Calculated properties

With r2SCAN, we obtain for YMn2GaZr2N6 (Cm) a B_0 of 164 GPa. With r2SCAN, we obtain for Ti5CN4 (#87) a B_0 of 289 GPa. With r2SCAN, we obtain for Nb2V4CrMnSiB4 (#124) a B_0 of 238 GPa. With r2SCAN, we obtain for TiW2Fe (Fm-3m) a B_0 of 210 GPa. Calculations on Ti2V10Ga3Sb (#47) with r2SCAN yield a B_0 of 126 GPa. Calculations on Mn6CuGaN2 (Amm2) with r2SCAN yield a B_0 of 99 GPa. With r2SCAN, we obtain for MgMnGe (P4/nmm) a B_0 of 68 GPa. Calculations on V2P4S13 (#2) with r2SCAN+rVV10 yield a B_0 of 18 GPa. With r2SCAN, we obtain for Mg3SbP (#161) a B_0 of 48 GPa. With r2SCAN, we obtain for SrPtZn4 (#187) a B_0 of 81 GPa. Calculations on Mg2VO4 (#141) with r2SCAN+U yield a B_0 of 169 GPa. With r2SCAN, we obtain for RuRe2O6 (#60) a B_0 of 272 GPa. With r2SCAN+rVV10, we obtain for InGeTe (R-3m) a B_0 of 29 GPa. Calculations on NbMn2AlC2 (#194) with PBEsol yield a B_0 of 206 GPa. With r2SCAN, we obtain for Ti4VN4 (#87) (no spin) a B_0 of 254 GPa. With r2SCAN, we obtain for LiFeAs (#129) a B_0 of 51 GPa. Measurements on it find a bulk modulus of 57.3 GPa (powder, X-ray diffraction in a helium-loaded diamond anvil cell). Calculations on CsFeSe2 (#12) with r2SCAN+rVV10 yield a B_0 of 17 GPa. With r2SCAN, we obtain for NaFeO3 (#63) a B_0 of 122 GPa. Calculations on FeMoF7 (#74) with r2SCAN+U yield a B_0 of 28 GPa. Calculations on Co6PdPt (#123) with r2SCAN yield a B_0 of 211 GPa. Calculations on Ba4Sc2Cr4HfV2As2O8 (#123) with r2SCAN yield a B_0 of 101 GPa. With r2SCAN, we obtain for Os2FeAl (#164) a B_0 of 259 GPa. Calculations on Bi2MgO6 (#136) with r2SCAN+rVV10 yield a B_0 of 147 GPa. With r2SCAN+D4, we obtain for CdC2Br2 (#166) a B_0 of 41 GPa. Calculations on CuFe2O4 (P4122) with r2SCAN+U yield a B_0 of 184 GPa. Calculations on CaFe2O4-type BaGd2O4 with r2SCAN yield a B_0 of 117 GPa. With r2SCAN+rVV10, we obtain for Cs2Te (Fm-3m) a B_0 of 12 GPa. Calculations on NaLaScTaO6 (#7) with r2SCAN yield a B_0 of 161 GPa. Calculations on Ti4Cd3B6 (P-6m2) with r2SCAN yield a B_0 of 150 GPa. Calculations on BaSrMgWO6 (#216) with r2SCAN yield a B_0 of 140 GPa. With r2SCAN, we obtain for Fe7Si (#200) a B_0 of 151 GPa. Calculations on Lu2Mn3Si (#166) with r2SCAN yield a B_0 of 73 GPa.